Computed values

In3GaAsSb3 [Pmm2]; PET-OMAD-S (machine-learned potential); volume 31.4 Å³/atom
HfZrTi2Si8 [Cm], +0.5% biaxial strain in the (001) plane; PET-OMAD-S (machine-learned potential); volume 15.1 Å³/atom
MnTaF7 [P21/m]; PBE+U; volume 13.8 Å³/atom
AlAs₇Ga₆ [R3m, #160], -3% uniaxial strain along [1-100]; DFT-PBEsol; volume 22.4 Å³/atom
Bi2Sr2CaCu2O8 [I4/mmm]; DFT (LDA); volume 13.5 Å³/atom
ordered ZnS₀.₅Se₀.₅ [P3m1, #156]; SevenNet-0 (machine-learned potential); volume 21.9 Å³/atom
ordered Ge₀.₅Si₀.₅C [I4̄2d, #122]; PET-MAD-S 1.6 (machine-learned potential); volume 11.1 Å³/atom
AgGdS₂ [R3m, #160], -2.4% biaxial strain in the (0001) plane; DFT-PBE; volume 26.6 Å³/atom; vs experiment: unstrained AgGdS2 (P21): volume = 22.65 Å³/atom (diffraction)
I₁₀NiY₆ [P1̄, #2], +0.75% uniaxial strain along [001]; PET-OMat-S (machine-learned potential); volume 38.7 Å³/atom; vs experiment: unstrained I10NiY6 (P-1): volume = 36.06 Å³/atom (293 K, diffraction)
HfSe₄Sn [Cmmm, #65]; PET-OMAD-S (machine-learned potential); volume 26.2 Å³/atom
TiW₄ [C2/m, #12]; DFT-PBE; volume 16.1 Å³/atom
Ag₂InMg [Fm3̄m, #225], -3% uniaxial strain along [111]; DFT-PBEsol; volume 18.0 Å³/atom
ordered Ge₀.₂₅Si₀.₇₅ [P4̄m2, #115], +1% biaxial strain in the (100) plane; DFT-PBEsol; volume 20.9 Å³/atom
Li₂O₆TiW [R3, #146], at 6 GPa; SevenNet-0+D3(BJ) (machine-learned potential); volume 10.0 Å³/atom
AgCoO₂ [R3̄m, #166]; DFT-r2SCAN; volume 10.9 Å³/atom
BaCOSn [P3m1, #156], at 3 GPa; SevenNet-0 (machine-learned potential); volume 19.6 Å³/atom
CuGaO₈W₂ [P2, #3], +1% biaxial strain in the (010) plane; DFT-PBE; volume 11.2 Å³/atom
Ag5AsBr2 [R-3m], at 0.5 GPa; DFT-PBEsol; volume 22.0 Å³/atom
CoMn₂Pd [P6̄m2, #187]; DFT-PBE (remark: not the ground state); volume 13.9 Å³/atom
2H-MoSSe [P63mc], at 1 GPa; vdW-DF-C09; volume 18.3 Å³/atom
rocksalt NSc; DFT-PBEsol; volume 11.1 Å³/atom; vs experiment: volume = 11.39 Å³/atom (diffraction)
Al₃Ga₂In₂P₇ [I4̄m2, #119], -3% uniaxial strain along [001]; DFT-PBEsol; volume 21.4 Å³/atom
Au₂Bi₄LaY [P4mm, #99], -2% uniaxial strain along [100]; PET-OMat-S (machine-learned potential); volume 27.5 Å³/atom
Fe₄MnPd₃Pt₂ [Pm, #6]; DFT-PBE; volume 14.1 Å³/atom